Calculated properties

When MgNi2O3 (space group P-3m1) (-3% biaxial strain in the (0001) plane) is calculated with GGA-PBEsol (remark: doubtful: the gap is so narrow that the bands may be inverted), the electron effective mass m* is 1.01 m0.

We ran LDA on Th2BiN2 (space group No. 139) (at 4 GPa) and found that its density of states N(E) averaged over approximately E_F ± 0.2 eV is 0.179 states/eV per atom.

We ran HSE on vacancy-ordered double perovskite rubidium hafnium chloride and found that its computed band gap is 5.53 eV.

When Pb2SnTiO6 (space group No. 99) (+1% biaxial strain in the (001) plane) is calculated with GGA-PBEsol, the cell parameter a is 5.670 Å, the c lattice constant is 4.126 Å, the density is 8.472 g/cc, the average nearest-neighbor distance ⟨d_NN⟩ is 2.052 Å, the shortest Ti–neighbor distance in the first coordination shell is 1.754 Å and the maximum distance from Ti to its first-shell neighbors is 1.979 Å.

When Pd2GeSi (space group No. 31) is calculated with MACE-MPA-0 (machine-learned potential), the volume is 15.5 Å^3/atom.

When CaSn2ZnSe4 (space group No. 99) is calculated with optB88-vdW, the density of states N(E) averaged over approximately E_F ± 0.2 eV is 0.221 states/eV per atom.

When InAlSb2 (space group Cm) (-1.5% biaxial strain in the (010) plane) is calculated with GGA-PBEsol, the volume is 31.2 Å^3/atom.

When Fe0.5Pd0.5 (alloy, Fm-3m) is measured, the saturation moment per atom is 1.586 μB. When L10 iron palladium (space group No. 123) (spins alternating (100) planes) is calculated with GGA-PBEsol, the magnetic moment per atom is 0.00 μ_B/atom.

When MoO3 (Pnma) at ambient pressure is measured, the volume is 12.69 Å³/atom (diffraction). We ran LDA on molybdic oxide (space group No. 63) (at 1 GPa) and found that its volume is 11.7 Å^3/atom.

We ran HSE06+D3(BJ)-ATM on silver metavanadate (space group No. 15) and found that its computed direct band gap is 3.386 eV.

When PbGeTi2O6 (space group I4mm) is calculated with GGA-PBE, the cell parameter a is 5.357 Å, the c lattice constant is 9.732 Å, the density is 5.607 g/cc and the average nearest-neighbor distance ⟨d_NN⟩ is 1.954 Å.

We ran PET-OMAD-S+D3(BJ) (machine-learned potential) on α-beryllium chloride (+4.5% uniaxial strain along [001]) and found that its strain-induced change in total energy is 9.261 meV per atom and its uniaxial stress (tension positive) is 3.175 GPa.

When WMoN2 (space group No. 194) (-1.5% biaxial strain in the (0001) plane) is calculated with GGA-PBE, the density of states N(E) averaged over approximately E_F ± 0.2 eV is 0.356 states/eV per atom, the strain-induced change in total energy is 10.62 meV per atom and the direction-averaged in-plane stress σ_ip (positive for tension) is -11.73 GPa.

We ran r²SCAN on NbMoN2 (space group No. 164) (remark: doubtful: the cell's symmetry or starting geometry may have kept it from a lower structure) and found that its volume is 10.4 Å^3/atom.

When LiAuTe (space group No. 70) is calculated with PET-OMAD-S (machine-learned potential), the volume is 25.4 Å^3/atom.

We ran LDA on TiMoS2Te2 (space group No. 187) (+0.75% biaxial strain in the (0001) plane) and found that its density of states N(E) averaged over approximately E_F ± 0.2 eV is 0.646 states/eV per atom, its largest local spin magnetic moment μ_spin is 0.000 μB and its spin polarization ratio near the Fermi energy is 11.05 %.

We ran r²SCAN on NbRuCuAl (space group Pmmm) (+2.4% biaxial strain in the (001) plane) and found that its computed band gap is 0.00 eV.

When L10 NiMn (space group P4/mmm) is calculated with WC, the density of states N(E) averaged over approximately E_F ± 0.2 eV is 0.709 states/eV per atom, the average Fermi velocity is 3.563 10⁵ m/s, the spin polarization ratio near the Fermi energy is -58.45 % and the largest local spin magnetic moment μ_spin is 3.483 μB.

When Sr2RuCrO6 (space group No. 87) is calculated with PBE+U, the E_f is -2.48 eV atom⁻¹.

When WS3 (space group Pm-3m) is calculated with PET-MAD-S 1.6 (machine-learned potential) (remark: doubtful: it includes the strain energy of another functional's geometry), the E_f is -0.09 eV atom⁻¹.

When Fe3C2Ge (space group P63/mmc) is calculated with LAK, the density of states N(E) averaged over approximately E_F ± 0.4 eV is 0.484 states/eV per atom, the spin polarization ratio near the Fermi energy is -51.67 % and the largest local spin magnetic moment μ_spin is 2.774 μB.

Measurements on CuGaSeTe (I-42d) find a band gap of 1.4 eV (film, optical transmittance and reflectance). We ran GGA-PBEsol on CuGaSeTe (space group No. 9) and found that its computed band gap is 0.23 eV.

We ran GGA-PBEsol on hcp cadmium metal (at 2 GPa) (remark: without LO-TO splitting) and found that its top zone-centre optical mode is 118 cm⁻¹.

We ran r²SCAN on CoAgGe2 (space group No. 31) and found that its density of states N(E) averaged over approximately E_F ± 0.2 eV is 0.458 states/eV per atom.

We ran GGA-PBEsol on Fe2CoPt3Ni2 (space group Pmm2) (+0.5% biaxial strain in the (001) plane) and found that its largest local spin magnetic moment μ_spin is 3.007 μB and its direction-averaged in-plane stress σ_ip (positive for tension) is 1.671 GPa.

We ran GGA-PBEsol on Ba3ZrTi2O9 (space group No. 25) (-2% uniaxial strain along [001]) and found that its volume is 13.3 Å^3/atom.

We ran MACE-MPA-0 (machine-learned potential) on VWC (space group No. 31) (-0.8% uniaxial strain along [100]) and found that its strain-induced change in total energy is 0.816 meV per atom and its uniaxial stress (tension positive) is -2.672 GPa.

When LiPd (space group R-3m) is calculated with r²SCAN, the density of states N(E) averaged over approximately E_F ± 0.2 eV is 0.301 states/eV per atom and the average Fermi velocity is 7.853 10⁵ m/s.

We ran GGA-PBEsol on RbVF3 (space group No. 194) (remark: doubtful: it relaxed to a cell whose proportions differ from the given one's by over 8%) and found that its largest local spin magnetic moment μ_spin is 2.179 μB.

We ran GGA-PBE on ZrPtGe2Si2 (space group No. 5) (remark: doubtful: it includes the strain energy of another functional's geometry) and found that its E_f is -0.19 eV atom⁻¹.

We ran PET-MAD-S 1.6 (machine-learned potential) on CdZnO2 (space group No. 115) (-1.2% biaxial strain in the (001) plane) and found that its min. optical phonon freq. at Γ (imag. as negative) is 96.68 cm⁻¹.

We ran PET-OMat-S (machine-learned potential) on Ge2Si (space group No. 12) (at 8 GPa) and found that its volume is 20.5 Å^3/atom.